Calculations on Ca₂InSbO₆ (C2/m) (-0.8% (100) biaxial strain) with r²SCAN yield an average volume per atom of 12.5 A^3/atom.

Calculations on β-MoGe₂ (I4/mmm) (-0.8% [001] uniaxial strain) with OFR2 yield an average volume per atom of 14.9 A^3/atom. In the lab, unstrained MoGe2 (Pnma) shows a volume of 15.65 Å³/atom (diffraction).

Calculations on GaInAsSb (P3m1) (+1.5% (112̄0) biaxial strain) with rVV10 yield an average volume per atom of 31.1 A^3/atom.

Calculations on HfZrSe₂Te₂ (P2/m) with rev-vdW-DF2 yield an average volume per atom of 28.3 A^3/atom.

Calculations on AgSO₄ (P1̄) with OFR2 yield an average volume per atom of 13.4 A^3/atom.

Calculations on ScMg₃AlO₆ (R3m) with LDA yield an average volume per atom of 10.9 A^3/atom.

Calculations on beta-NaFeO2-type MgSiN₂ (+0.8% (001) biaxial strain) with PBEsol yield an average volume per atom of 10.8 A^3/atom.

With r²SCAN, we obtain for BaO₂ (C2/m) an average volume per atom of 16.6 A^3/atom. Experiment gives BaO2 (I4/mmm) a volume of 16.52 Å³/atom (diffraction).

Calculations on SrYAgSe₃ (Cmcm) with PBEsol yield an average volume per atom of 24.6 A^3/atom.

With BLYP, we obtain for stannite Cu₂CdSnS₄ an average volume per atom of 23.7 A^3/atom.

With PBEsol, we obtain for Pd3InSnBi (R3) an average volume per atom of 20.1 A^3/atom.

Calculations on CaPd₃Au₂ (Cmmm) with r²SCAN yield an average volume per atom of 18.9 A^3/atom.